According to PBEsol, orthorhombic AuFrSe(100) (Cmcm) (thickness t = 7.3 Å) has a specific surface energy of 0.14 J/m2.
At the N12-SX level, trigonal Bi₂CsNa₅(112̄0) (P3m1) (thickness t = 13.6 Å) shows an ionization potential (IP) of 2.98 eV.
According to r2SCAN+rVV10, neutral Co_Li in Co₂LiO₄ spinel (supercell of 28 atoms) has an electronic density of states near the Fermi level (within about 0.4 eV) of 0.702 states/eV per atom, a near-EF spin polarization of 41.93 %, a total spin moment per cell of 0.565 μ_B and a largest atomic spin magnetic moment of 2.478 μ_B.
According to OFR2, Ni_Zn in tetragonal Ca₂SrZn₂ (I4/mmm) (25% Ni doping) has an electronic density of states near the Fermi level (within about 0.4 eV) of 0.863 states/eV per atom.
At the HSE06 level, 1T-platinum disulphide shows a calculated largest gap near EF of 1.349 eV and a calculated energy gap between occupied and unoccupied states of 1.349 eV. Measurements on PtS2 (P-3m1) find a band gap of 0.7 eV (powder, quoted from Hulliger).
At the PBEsol level, a (100) film of Ag4Al3 (about 11 Å thick ({211} on the underlying cubic axes), with Cu for the outermost Ag) shows an electronic density of states near the Fermi level (within about 0.2 eV) of 0.356 states/eV per atom.
According to PBEsol, neutral V_Sr (8-fold site) in triclinic In₂PSr₈ (P1̄) (33-site supercell, all Δμ = 0 relative to the elemental phases) has a formation enthalpy of 1.10 eV.
At the PET-OMAD-S (machine-learned potential) level, neutral V_Cd (site 4 of 4) in monoclinic Cd₂MgS₂Se (Cm) (36-site supercell, all Δμ = 0 relative to the elemental phases) shows a formation enthalpy of 3.47 eV.
According to r2SCAN+rVV10, cubic CrW₃(110) (Fm3̄m) (thickness t = 4.4 Å) has a work function of 4.71 eV.
According to LDA, cubic CoMo₃ (Pm3̄n) has an electronic density of states near the Fermi level (within about 0.4 eV) of 1.226 states/eV per atom, a near-EF spin polarization of -9.55 % and a largest atomic spin magnetic moment of 0.654 μ_B.
According to r2SCAN+rVV10, neutral V_Co (site 2 of 4) in trigonal Co₈Nb₂TaW (P3m1) (supercell of 36 atoms) has an electronic density of states near the Fermi level (within about 0.4 eV) of 1.155 states/eV per atom, a near-EF spin polarization of -19.31 %, a total spin moment per cell of 34.7 μ_B and a largest atomic spin magnetic moment of 1.690 μ_B.
According to HSE06, Ga substituting for Cd in BeCd3Te4 (P-43m) (1 in 12) has a calculated largest gap near EF of 1.506 eV and a calculated energy gap between occupied and unoccupied states of 0.000 eV.
According to PBEsol, the (0001) surface plane of hexagonal TaGe₂ (tantalum digermanide) (P6₂22) (thickness t = 11.2 Å) has a specific surface energy of 2.04 J/m2.
According to rev-vdW-DF2, monoclinic F₆LuRb₃(010) (C2/m) (thickness t = 9.9 Å) has an ionization potential (IP) of 6.57 eV.
At the r²SCAN level, a (001)-oriented film of Au₄In₃Pd₂ (about 8 Å thick, orientation given in the ordered crystal's axes, with silver in place of the outermost indium) shows a work function of 4.71 eV.
At the r²SCAN level, Bi_Pt in tetragonal O₆PtSr₂Ti (I4/m) (1/4 substitution) (remark: doubtful) shows a substitution energy of 0.13 eV.